Computed values

We ran r2SCAN+rVV10 on CdN2Si (space group Pna21, no. 33) and found that its ΔHf is -0.79 eV atom⁻¹.
When BiPuRh (space group Pnma, no. 62) is calculated with r2SCAN+rVV10, the ΔHf is -0.62 eV atom⁻¹.
We ran OFR2 on Cu3Au-type MnNi3 and found that its ΔHf is -0.14 eV atom⁻¹.
When N2Ti3V (space group Cmcm, no. 63) is calculated with DFT (r2SCAN), the ΔHf is -1.35 eV atom⁻¹.
We ran r2SCAN+U+rVV10 on Cu2O4Zn (space group I41/amd, no. 141) and found that its ΔHf is -0.87 eV atom⁻¹.
We ran DFT (r2SCAN) on PrCoAl4 (space group Pmma) and found that its ΔHf is -0.50 eV atom⁻¹.
We ran DFT (r2SCAN) on HfN2Sc (space group P63/mmc, no. 194) and found that its ΔHf is -2.04 eV atom⁻¹.
When Na4NpO5 (space group I4/m) is calculated with r2SCAN+U, the ΔHf is -2.42 eV atom⁻¹. In the lab, it shows a formation enthalpy of -2300 kJ/mol (298.15 K, solution calorimetry).
We ran r2SCAN+rVV10 on orthorhombic zirconium(IV) nitride and found that its ΔHf is -1.88 eV atom⁻¹.
We ran DFT (r2SCAN) on AgGaHg2Se4 (space group I-42m, no. 121) and found that its ΔHf is -0.39 eV atom⁻¹.
When Cd5Co2Hf4 (space group P2/m, no. 10) is calculated with BEEF-vdW, the ΔHf is -0.14 eV atom⁻¹.
When O64Si31V (space group C2, no. 5) is calculated with DFT (r2SCAN), the ΔHf is -2.99 eV atom⁻¹.
When CsS4Sb2 (space group P-1, no. 2) is calculated with r2SCAN+rVV10, the ΔHf is -0.65 eV atom⁻¹.
We ran r2SCAN+rVV10 on O6ScY3 (space group Ia-3, no. 206) and found that its ΔHf is -3.90 eV atom⁻¹.
When ScNi2Ga (space group P63/mmc) is calculated with DFT (r2SCAN), the ΔHf is -0.57 eV atom⁻¹.
When AlC2HfTa2 (space group P63/mmc, no. 194) is calculated with DFT (r2SCAN), the ΔHf is -0.77 eV atom⁻¹.
We ran DFT (r2SCAN) on Ga3Ir4Th2 (space group Cmce, no. 64) and found that its ΔHf is -0.88 eV atom⁻¹.
We ran DFT (r2SCAN) on C2Nb2Ti (space group R-3m, no. 166) and found that its ΔHf is -0.77 eV atom⁻¹.
When ScGe (space group Cmcm) is calculated with r2SCAN+rVV10, the ΔHf is -0.92 eV atom⁻¹.
We ran DFT (r2SCAN) on N16NiPt7 (space group R-3, no. 148) and found that its ΔHf is 0.35 eV atom⁻¹.
We ran r2SCAN+rVV10 on uranium tetraboride (space group P4/mbm, no. 127) and found that its ΔHf is -0.55 eV atom⁻¹. In experiments on it, the formation enthalpy is -245.6 kJ/mol (298 K).
When Pd2Se (space group Pnma, no. 62) is calculated with DFT (r2SCAN), the ΔHf is -0.18 eV atom⁻¹.
We ran DFT (r2SCAN) on Ba3InN (space group Pm-3m) (no spin) and found that its ΔHf is -0.50 eV atom⁻¹.
When Cu8MgO16Sr7 (space group C2/m, no. 12) is calculated with r2SCAN+U, the ΔHf is -1.92 eV atom⁻¹.
We ran PBE0 on Mg3Al4Mo(HPO4)4(PO4)4·8H2O (space group P1, no. 1) and found that its ΔHf is -2.00 eV atom⁻¹.
When Ba2HfO4 (space group I4/mmm) is calculated with hybrid DFT (HSE06), the ΔHf is -3.23 eV atom⁻¹.
We ran DFT (r2SCAN) on W4Mo (space group R-3m) and found that its ΔHf is 0.00 eV atom⁻¹.
We ran DFT (r2SCAN) on Ca7FeO48Ru16 (space group P-31m, no. 162) and found that its ΔHf is -1.58 eV atom⁻¹.
We ran DFT (r2SCAN) on MgOs4Ta3 (space group I4/mmm, no. 139) and found that its ΔHf is -0.40 eV atom⁻¹.
When BaAg4As2 (space group P42/mnm) is calculated with DFT (r2SCAN), the ΔHf is -0.40 eV atom⁻¹.
We ran r2SCAN+rVV10 on HgSe5Zn4 (space group I-4, no. 82) and found that its ΔHf is -0.70 eV atom⁻¹.
When AgCr3O8 (space group C2/m, no. 12) is calculated with hybrid DFT (HSE06), the ΔHf is -1.46 eV atom⁻¹.